Computed values

crystal  symmetry  case  experimental value  method  remark  result
InSnTe2  P4/mmm  +0.5% biaxial strain in the (001) plane  -  PBEsol  -  cell volume per atom 30.4 Å3/atom
Mn3NiSb3As5  Pm, no. 6  -  -  PET-OMat-S (machine-learned potential)  not the ground state; without LO-TO splitting  highest optical phonon frequency at Γ 316 1/cm
Tl2Ga2SeTe3  Pmm2, no. 25  at 4.5 gigapascals  -  r²SCAN  -  unit-cell edge length a 3.908 Å; b-axis length 6.100 Å; cell length c 8.738 Å; density ρ 8.051 g/cm³; nearest-neighbor distance averaged over all atoms 2.784 Å; average nearest-neighbor distance at the 6-coordinate Tl site 3.179 Å
Cs2RbBiF6  Fm-3m  on the lattice of Cs2RbYF6  -  PBE  without LO-TO splitting  highest optical phonon frequency at Γ 464 1/cm
MgPb2S2Se  Imm2  +1.5% biaxial strain in the (100) plane, other dimensions held  -  optB86b-vdW  doubtful  m_h* (harmonic average over directions) 0.352 m_0
InS  P63/mmc, no. 194  keeping the InSe lattice  unstrained InS (orthorhombic, Pnnm): smallest direct gap = 2.58 eV (single crystal, 10 K, optical absorption)  HSE06  -  calculated min. direct gap 1.066 eV
Sc3InAlN5  I4mm, no. 107  (110) in-plane biaxial strain of +2%  -  PBEsol  -  unit-cell edge length a 3.163 Å; cell length c 22.68 Å; density ρ 5.079 g/cm³; nearest-neighbor distance averaged over all atoms 2.134 Å; shortest center-to-vertex distance in the N coordination polyhedron 2.045 Å; longest N bond length in the first coordination shell 2.500 Å
marcasite-type RuSb2  -  (100) in-plane biaxial strain of +0.75%  unstrained RuSb2 (marcasite, Pnnm): band gap = 0.29 eV (single crystal, electrical resistivity)  PBE+D2  doubtful: so small a gap may close between the k-points  calculated E_gap 0.02 eV
HfCrC  P3m1, no. 156  -  -  PET-OMat-S (machine-learned potential)  -  second-order elastic constant C44 40.81 GPa; VRH Poisson's ratio 0.317; isotropic aggregate V_P 4.815 km s⁻¹; v_t (polycrystal) 2.492 km s⁻¹; Debye temperature Θ_D from the average sound velocity 353.4 K
SnWO5  I4mm, no. 107  -  -  LDA  -  ΔH_f -1.90 eV atom⁻¹
NiO  R-3m, no. 166  under uniaxial strain of -1.2% in the [0001] direction  -  LDA  -  net magnetization 0.00 μB/atom
WMoGeSi3  Cm  -  -  PBEsol  -  unit-cell edge length a 8.536 Å; b-axis length 3.226 Å; cell length c 6.454 Å; density ρ 8.811 g/cm³; nearest-neighbor distance averaged over all atoms 2.599 Å; β (conventional cell) 112.1 degrees
MoAg  Cmmm, no. 65  (100) in-plane biaxial strain of -2%  -  r²SCAN  -  cell volume per atom 16.1 Å3/atom
In4As3Sb  Cm  +2% biaxial strain in the (001) plane  -  HSE06  doubtful: the gap is so narrow that the bands may be crossed or inverted  calculated E_gap 0.08 eV
Sn5C3Ge2  R3m  at 2.5 GPa  -  PBEsol  -  D(E) averaged from about 0.2 eV below to about 0.2 eV above E_F 0.247 states/eV per atom
GaFe3O6  R3  -  -  HSE06  -  calculated E_gap 3.29 eV